DFT results

* SnSSe (space group P3m1), sheet, number of layers: 1: MACE-MPA-0+D3(BJ) (machine-learned potential) energy of cleavage 0.39 J/m^2
* ordered Sn0.2Si0.8C (space group P3m1), Bi_Sn defect, sublattice concentration 1/4: DFT-PBE M_tot per cell 0.937 μ_B, maximum site-projected spin moment 0.151 μ_B
* WSTe (space group R3m), sheet, number of layers: 1: DFT-HSE06 (remark: doubtful) EA 2.89 eV
* Hf2GeN4 (space group Imma): DFT-r2SCAN average distance from Hf to its 4 nearest neighbors 2.103 Å
* VNbO4 (space group Imm2): optB88-vdW (remark: doubtful: it includes the strain energy of another functional's geometry) ΔEf -2.66 eV atom⁻¹
* YSc3AlN5 (space group R3m), N_i (q = 0) defect, 30-atom simulation cell: DFT-PBE theoretical energy gap between occupied and unoccupied states 0.000 eV
* Sc2InN3 (space group Immm), (001)-oriented surface, thickness t = 19.2 Å: DFT-PBEsol average nearest-neighbour interatomic distance 2.181 Å, slab thickness between the outermost nuclei 17.61 Å, smallest interatomic separation 2.114 Å
* GeSi2O6 (space group C2), neutral Si-on-Ge antisite, 36-atom cell, from the pure elements: DFT-PBEsol defect formation energy -3.63 eV
* alpha-quartz SiO2 (space group P3221): DFT-PBEsol atomic volume 12.8 Å³ per atom; vs measured: volume 12.56 Å³/atom (diffraction)
* Ge2SiP3 (space group Cm), sheet, 1 layer: r²SCAN+rVV10 (remark: doubtful: it includes the strain energy of another functional's geometry) ΔEf 0.00 eV atom⁻¹
* Ti3Fe5 (space group Im-3m): PW91 DOS near EF (about ±0.4 eV) 0.672 states/eV per atom, degree of spin polarisation around EF 22.88 %, maximum site-projected spin moment 2.430 μ_B
* Al (aluminium) (space group Fm-3m), (311)-oriented surface, thickness t = 6.1 Å: r²SCAN+D3(BJ) DOS near EF (about ±0.2 eV) 0.345 states/eV per atom
* Li4GeS4 (lithium orthothiogermanate) (space group Cmcm): DFT-PBE ε∞ (isotropic average) 4.435, directionally averaged long-wavelength refractive index 2.106
* Cu3Zn2Pd (space group P-3m1): DFT-PBEsol aggregate shear-wave velocity VS 1.869 km s⁻¹, elastic Debye temperature θD 270.5 K
* LaCuSb2 (space group P4/nmm), (100) surface, 6.5 Å film: DFT-PBEsol work function φ 4.04 eV
* ordered WGe0.5Si1.5 (space group P4mm): MACE-MPA-0 (machine-learned potential) ΔEf -0.25 eV atom⁻¹